Simulation summary

Calculations on C18H4F4N4S4 (P-1) with r²SCAN+rVV10 yield an atomic volume of 11.8 Å3/atom. Experimentally, it has a volume of 12.15 Å³/atom (93 K, diffraction).
Calculations on In₂AgAu₂Co (R3m) with PET-OMat-S (machine-learned potential) yield an atomic volume of 21.6 Å3/atom.
With HSEsol, we obtain for InNi₂Gd₂ (P4/mbm) an atomic volume of 19.6 Å3/atom.
Calculations on Hg₄BeTe₅ (I4̄) (+1.6% biaxial strain in the (001) plane) with r2SCAN yield an atomic volume of 32.8 Å3/atom.
With HSE06+D3(BJ), we obtain for Ti₂TaS₂Se₄ (Cm) an atomic volume of 19.5 Å3/atom.
Calculations on CoZr4N5 (I4/m) with PBEsol (remark: not the ground state) yield an atomic volume of 11.4 Å3/atom.
Calculations on Ga₃InP₂Sb₂ (Cmm2) with MACE-MPA-0 (machine-learned potential) yield an atomic volume of 26.5 Å3/atom.
With PET-OMAD-S (machine-learned potential), we obtain for CuSrBaP₂ (Cmc2₁) (+1% biaxial strain in the (001) plane) an atomic volume of 26.2 Å3/atom.
Calculations on AlZnSbSe (R3m) with HSE06 yield an atomic volume of 26.4 Å3/atom.
With PBEsol, we obtain for ScSF (P63/mmc) an atomic volume of 14.2 Å3/atom.
With r2SCAN, we obtain for Mg₂SbAs₃ (Cmc2₁) an atomic volume of 27.6 Å3/atom.
With MACE-MPA-0 (machine-learned potential), we obtain for Zr₃NO (R3̄) an atomic volume of 14.8 Å3/atom.
With PBEsol, we obtain for CdPb₃SeTe₃ (Cm) (+1% biaxial strain in the (001) plane) an atomic volume of 30.8 Å3/atom.
Calculations on CSi₄ (I4₁/amd) with PET-MAD-S 1.6 (machine-learned potential) yield an atomic volume of 15.6 Å3/atom.
Calculations on SnW₃Mn₂ (Cmmm) with r2SCAN yield an atomic volume of 16.0 Å3/atom.
Calculations on VTaHf₂Si₄ (Pmm2) with r2SCAN yield an atomic volume of 15.8 Å3/atom.
Calculations on TiPtSi (Pnma) with PBEsol yield an atomic volume of 14.5 Å3/atom.
With PBEsol, we obtain for thallium lead triiodide (Cmcm) (+2.4% biaxial strain in the (001) plane) an atomic volume of 40.7 Å3/atom. Experiment gives unstrained TlPbI3 (Cmcm) a volume of 40.81 Å³/atom (diffraction).
Calculations on Al₅Ag₂Ti (I4/mmm) with r2SCAN yield an atomic volume of 16.0 Å3/atom.
With PBEsol, we obtain for Ge₅C₃ (P4̄m2) an atomic volume of 14.8 Å3/atom.
With CHGNet 0.3.0 (machine-learned potential), we obtain for Ga7AlN8 (Cm) (at 4 GPa) an atomic volume of 11.3 Å3/atom.
Calculations on orthorhombic dinickel silicide (-1.5% biaxial strain in the (100) plane) with r²SCAN+rVV10 yield an atomic volume of 10.5 Å3/atom. Measurements on unstrained Ni2Si (Pnma) find a volume of 10.87 Å³/atom (diffraction).
With r2SCAN, we obtain for Hg₃Mg₃Se₄Te₂ (P3m1) an atomic volume of 30.1 Å3/atom.
With PBEsol, we obtain for BaSr3O3 (Imm2) (-0.5% biaxial strain in the (001) plane) an atomic volume of 26.9 Å3/atom.
Calculations on GaAu₂Mg (Fm3̄m) with PET-OMat-S (machine-learned potential) yield an atomic volume of 17.7 Å3/atom. Experiment gives GaAu2Mg (P63/mmc) a volume of 17.91 Å³/atom (297 K, diffraction).
Calculations on Cd₃SnSe₄ (I4/mmm) with PBEsol yield an atomic volume of 23.2 Å3/atom.
Calculations on N-Nb2O5 (C2/m) (-2.4% biaxial strain in the (001) plane) with r2SCAN (remark: doubtful: the cell isn't fully relaxed) yield an atomic volume of 13.6 Å3/atom. In experiments on unstrained Nb2O5 (C2/c), the volume is 11.91 Å³/atom (diffraction).
Calculations on Ni₃Co₂Rh₂Ir (Fmmm) with PBEsol yield an atomic volume of 11.8 Å3/atom.
Calculations on In₃Pu (Pm3̄m) with HSE06 (remark: not the ground state) yield an atomic volume of 25.1 Å3/atom.
With MS-PBEl, we obtain for spinel Rh₂NiS₄ an atomic volume of 16.3 Å3/atom.
With EAM (force field), we obtain for CuPd₆ (C2/m) an atomic volume of 14.4 Å3/atom.
With HSE06, we obtain for Al₅W (R32) (-1% biaxial strain in the (10-10) plane) an atomic volume of 15.0 Å3/atom.